Simulation summary

Within DFT (PBEsol), S₃SnSr(010) surface (Pnma, orthorhombic) (t_film = 3.9 Å) is found to have an E_vac − E_CBM of 3.94 eV. Within DFT (PBE), the (11-20) surface of Al2CS (R3m) (6.9 Å film) is found to have an E_vac − E_CBM of 3.72 eV. 2H-silver cobaltite(112̄0) surface (P6₃/mmc, hexagonal) (t_film = 7.1 Å) was studied in r2SCAN meta-GGA, where its E_vac − E_CBM equals 4.48 eV. Within DFT-LDA, a free-standing 2D crystal of alpha-lead monoxide (3-layer) is found to have an E_vac − E_CBM of 3.15 eV. Within HSE06@PBE, anatase-type zirconium oxide(001) surface (I4₁/amd, tetragonal) (t_film = 10.7 Å) is found to have an E_vac − E_CBM of 1.99 eV. In experiments on ZrO2 (phase not stated), the electron affinity is 2.07 eV. zinc blende GeSi(110) surface (5.9-Å-thick slab passivated with hydrogen) was studied in revTPSS, where its E_vac − E_CBM equals 3.26 eV. Within r2SCAN+rVV10, a free-standing 2D crystal of ZrI₂ (zirconium(II) iodide) (Pmn2₁, orthorhombic) (2-layer) (remark: doubtful: the result may have an error that comes from the set-up or the analysis) is found to have an E_vac − E_CBM of 3.81 eV. The (110) surface of rock-salt NaCl (Fm-3m) (4.0 Å film) was studied in DFT (PBEsol), where its E_vac − E_CBM equals 1.96 eV. Experimentally, NaCl (Fm-3m) has an electron affinity of 0.5 eV (single crystal, from Ag vacuum threshold minus Ag contact barrier, internal photoemission threshold). B1 potassium hydride(110) surface (t_film = 15.9 Å) was studied in HSE06 hybrid DFT, where its E_vac − E_CBM equals 0.85 eV. The (010) surface of ZrTiO₄ (zirconium titanate) (P2₁2₁2, orthorhombic) (t_film = 7.7 Å) was studied in DFT (PBE), where its E_vac − E_CBM equals 3.81 eV. Within r2SCAN meta-GGA, the (110) surface of NaC (disodium acetylide) (I4₁/acd, tetragonal) (t_film = 11.8 Å) is found to have an E_vac − E_CBM of 1.65 eV. CGeSi₂(112̄0) surface (P3m1, trigonal) (t_film = 8.5 Å) was studied in DFT (PBEsol), where its E_vac − E_CBM equals 4.48 eV. rock salt strontium monotelluride(110) surface (Fm3̄m, cubic) (t_film = 11.9 Å) was studied in r2SCAN meta-GGA, where its E_vac − E_CBM equals 2.39 eV. When SrTe (Fm-3m) is measured, the electron affinity is 2.4 eV (temperature dependence of conductivity and thermionic emission). chalcopyrite magnesium silicon nitride(110) surface (t_film = 8.2 Å) was studied in DFT (PBEsol), where its E_vac − E_CBM equals 2.82 eV. Within DFT-LDA, AsGa₂N(112̄0) surface (R3m, rhombohedral) (t_film = 5.4 Å) is found to have an E_vac − E_CBM of 4.75 eV. Within r2SCAN meta-GGA, the (110) surface of vacancy-ordered double perovskite cesium hexabromoplatinate(IV) (t_film = 15.6 Å) is found to have an E_vac − E_CBM of 5.08 eV.